Simulation summary

Calculations on Al5P2AsSb2 (Cc) with PET-OMAD-S (machine-learned potential) yield a formation energy from the elements of -0.33 eV per atom.
Calculations on C₇Cl₅N (Pc, #7) with HSE06+D3 yield a mean first-shell distance ⟨R⟩ for the Cl site of 1.681 Å.
With SevenNet-l3i5 (machine-learned potential), we obtain for Co₄VHf₃ (P4/mmm, #123) ((001) plane strained biaxially by +2%, remaining dimensions unchanged) an elastic strain energy of 13.49 meV/atom and a half-trace of the in-plane stress tensor (compression negative) of 6.908 GPa.
Calculations on trimanganese dinitride (I4/mmm, #139) with DFT (LDA) (remark: not the ground state) yield an electronic density of states near the Fermi level (within about 0.2 eV) of 0.802 states/eV per atom, a spin polarization near the Fermi level of -12.86 % and a largest local spin magnetic moment μ_spin of 2.679 μB. Experimentally, it has an ordered moment of 3.4 μB (for Mn, 11 K, neutron powder diffraction).
With DFT-PBEsol, we obtain for ordered Ca₃Al₀.₅Ga₀.₅O (Fm3̄m, #225) a mean atomic volume of 21.6 Å^3/atom.
Calculations on Ru₃WCu₂Ti₂ (P4mm, #99) (keeping the Ta₂Ti₂WRu₃ lattice) with DFT-HSE06 yield a theoretical band-gap energy of 0.00 eV.
Calculations on TaNiCu2 (Pmmn) with DFT-r2SCAN yield an a-axis lattice constant of 4.291 Å, a b-axis lattice constant of 5.218 Å, a c-axis length of 4.553 Å, a crystal density of 11.95 g cm⁻³ and a mean nearest-neighbour distance of 2.524 Å.
With DFT (LDA), we obtain for IrPt2PdSi4 (Pm) (-0.8% uniaxial strain along [001]) an electronic density of states near the Fermi level (within about 0.2 eV) of 0.237 states/eV per atom.
Calculations on yttrium monobismuthide (Pm3̄m, #221) with DFT-PBEsol yield a mean atomic volume of 28.1 Å^3/atom.
Calculations on L10 IrV (P4/mmm, #123) with DFT-PBEsol yield a bulk modulus B0 of 302 GPa.
Calculations on RuCaC (P4/nmm, #129) (pressure: 3 GPa) with DFT-PBEsol yield an electronic density of states near the Fermi level (within about 0.2 eV) of 0.489 states/eV per atom.
With DFT-HSE06, we obtain for Al₃Cu₂Co₂ (I4mm, #107) an electronic density of states near the Fermi level (within about 0.2 eV) of 0.189 states/eV per atom, a spin polarization near the Fermi level of 8.29 % and a largest local spin magnetic moment μ_spin of 1.670 μB.
With mBEEF, we obtain for ordered Sn₁.₅Si₁.₅N₄ (C2, #5) (remark: doubtful: it includes the strain energy of another functional's geometry) a formation energy from the elements of -0.37 eV per atom.
Calculations on AlSiO₃ (P3̄1m, #162) with AM05 yield a hole effective mass mh* harmonically averaged over directions of 0.827 m₀.
Calculations on AgAu₅Sb (P4/mmm, #123) (biaxially strained by -3% in the (100) plane) with SCAN+rVV10 yield an electronic density of states near the Fermi level (within about 0.2 eV) of 0.377 states/eV per atom, an elastic strain energy of 9.398 meV/atom and a half-trace of the in-plane stress tensor (compression negative) of -2.679 GPa.
Calculations on Sc₃S (Cmcm, #63) ([010] axis strained uniaxially by -1.5%) with MACE-MPA-0 (machine-learned potential) yield a mean atomic volume of 20.1 Å^3/atom.
With LDA+SOC, we obtain for AlNi₄U (F4̄3m, #216) (biaxially strained by +3% in the (001) plane) an electronic density of states near the Fermi level (within about 0.2 eV) of 1.312 states/eV per atom, an elastic strain energy of 15.37 meV/atom and a half-trace of the in-plane stress tensor (compression negative) of 6.140 GPa.
Calculations on Zn₅Sc (P6/mmm, #191) with MACE-MPA-0 (machine-learned potential) yield a mean atomic volume of 16.0 Å^3/atom.
Calculations on K4Na2SbBi (P-6m2) with DFT-r2SCAN yield a bulk modulus B0 of 15 GPa.
Calculations on FeSb₂O₆ (P3̄1m, #162) (P3̄1m ordering, 67% unlike pairs) with PBEsol+DMFT yield a highest long-lived on-site d-electron moment in the paramagnetic (PM) phase of 3.876 μB and a max. d-shell μ_inst of 3.894 μB.
With PET-OMat-S (machine-learned potential), we obtain for SrPb2Te2Se (Immm) a mean atomic volume of 34.4 Å^3/atom.
Calculations on CoNi3 (P-6m2) (+1% biaxial strain in the (0001) plane) with DFT (LDA) yield a theoretical band-gap energy of 0.00 eV.
Calculations on SiCl₃ (R3̄, #148) (shear strain of +0.75% between the [11̄00] and [112̄0] directions) with rev-vdW-DF2 yield a theoretical Eg^dir of 5.012 eV.
Calculations on Hf6PtSn (P3) with PET-MAD-S 1.6 (machine-learned potential) yield a mean atomic volume of 20.5 Å^3/atom.
With r2SCAN+rVV10, we obtain for FeIn2SnO6 (R3) a largest local spin magnetic moment μ_spin of 3.657 μB.
Calculations on Cu₅Ag₄Co (P3m1, #156) with DFT-r2SCAN yield a formation energy from the elements of 0.17 eV per atom.
Calculations on PtTiMoS6 (P3m1) with PBEsol+DMFT yield a highest long-lived on-site d-electron moment in the paramagnetic (PM) phase of 0.184 μB, a max. d-shell μ_inst of 1.834 μB and a quasiparticle mass renormalization of 1.186.
Calculations on ferroelectric LiTaO3 (R3c) (+2% uniaxial strain along [1-100]) with PET-OMAD-S (machine-learned potential) yield a mean atomic volume of 10.6 Å^3/atom. Experiment gives unstrained LiTaO3 (R3c) a volume of 10.56 Å³/atom (diffraction).
Calculations on Y₃PSb₂ (P3̄m1, #164) (biaxially strained by +1.5% in the (0001) plane) with DFT-PBEsol yield a mean atomic volume of 26.6 Å^3/atom.
With AM05, we obtain for NiCaO₂ (P4/mmm, #123) (pressure: 4 GPa) a total magnetic moment per atom of 0.13 μB/atom.
Calculations on Ni₄PdCoPt₂Si₄ (Amm2, #38) with DFT-r2SCAN yield an electronic density of states near the Fermi level (within about 0.4 eV) of 0.333 states/eV per atom and an energy relative to the I4mm ordering of -6.171 meV/atom.
With DFT-PBEsol, we obtain for CuSbS2 (R3m) a mean atomic volume of 22.6 Å^3/atom. In the lab, CuSbS2 (Pnma) shows a volume of 20.69 Å³/atom (diffraction).